Within r²SCAN, Y$_3$AgPd$_2$Si$_2$Ge [Amm2, No. 38] (+2% uniaxial strain along [100]) is found to have a lattice constant a of 4.232 Å, a lattice constant b of 11.83 Å, a lattice constant c of 6.983 Å, a density of 6.803 g/cm³, a mean distance to the nearest neighbour of 2.709 Å and a shortest distance from Ag to its first shell of neighbours of 2.723 Å.
In experiments on InP (P63mc), the electron mass is 0.078 m_e (nanostructure, along c, magneto-photoluminescence up to 29 T). Within vdW-DF-cx, wurtzite InP (+0.75% shear strain between [0001] and [1-100]) is found to have a mean electron effective mass of 0.05 m_e.
As measured, CO2 (alpha-CO2 (cubic), Pa-3) has a highest zone-centre phonon of 2344 cm⁻¹ (film, 65 K, infrared transmission spectroscopy). Within LDA, CO$_2$ [P4$_2$/mnm, No. 136] (at 6 GPa) (remark: without LO-TO splitting) is found to have a highest zone-center phonon frequency of 2451 cm-1.
Within HSE06, In4SeS [P-3m1] is found to have a calculated band gap of 0.00 eV.
HgV$_2$O$_6$ [Amm2, No. 38] was studied in PBEsol (remark: doubtful), where its hole mass (harmonic mean over directions) equals 2.776 m_e.
Mg$_3$Zn$_3$Se$_5$Te [P3m1, No. 156] was studied in HSE06, where its calculated smallest direct gap equals 1.773 eV and its hole mass (harmonic mean over directions) equals 0.358 m_e.
Y3Ru2Al [P4/mmm] was studied in r²SCAN, where its lowest optical phonon at the zone centre (negative if imaginary) equals 76.10 cm⁻¹.
Nb$_2$V$_2$Pt [P2/m, No. 10] was studied in r²SCAN, where its density of states within about 0.4 eV of the Fermi level equals 1.087 states/eV per atom.